Computed values

With r2SCAN+rVV10, we obtain for MgMnVTe3 (P-6m2) a volume of 24.3 Å³ per atom.
With r2SCAN+rVV10, we obtain for orthorhombic TlGaSb$_2$O$_8$ (Imm2, No. 44) a volume of 11.8 Å³ per atom.
With GGA-PBE, we obtain for tetragonal Co$_2$O(PO$_4$) (I4$_1$/amd, No. 141) a volume of 10.9 Å³ per atom.
Calculations on monoclinic Li$_4$VO$_4$F (P2$_1$, No. 4) with r²SCAN yield a volume of 10.4 Å³ per atom.
In experiments on BaGdCuSe3 (Cmcm), the volume is 25.84 Å³/atom (153 K, diffraction). Calculations on orthorhombic BaGdCuSe$_3$ (Cmcm, No. 63) with GGA-PBE yield a volume of 26.6 Å³ per atom.
Calculations on rhombohedral ordered Ta$_{1.5}$Nb$_{1.5}$Au (R32, No. 155) with r²SCAN yield a volume of 17.7 Å³ per atom.
Calculations on orthorhombic LiNd$_2$HO$_3$ (Immm, No. 71) with r²SCAN yield a volume of 11.6 Å³ per atom.
Experimentally, CrO3 (Ama2) has a volume of 14.71 Å³/atom (diffraction). Calculations on triclinic CrO$_3$ (P$\bar{1}$, No. 2) with r2SCAN+U+rVV10 yield a volume of 12.3 Å³ per atom.
Calculations on double perovskite Lu$_2$NiMnO$_6$ with r²SCAN yield a volume of 10.4 Å³ per atom.
With r2SCAN+rVV10, we obtain for hexagonal CsTl$_2$BrF$_2$ (P6$_3$/mmc, No. 194) a volume of 26.9 Å³ per atom.
With r²SCAN, we obtain for hexagonal BaAg$_3$Al$_2$ (P6/mmm, No. 191) a volume of 21.9 Å³ per atom.
Calculations on tetragonal SrMnFe$_3$As$_3$ (P4/nmm, No. 129) with GGA-PBE yield a volume of 16.7 Å³ per atom.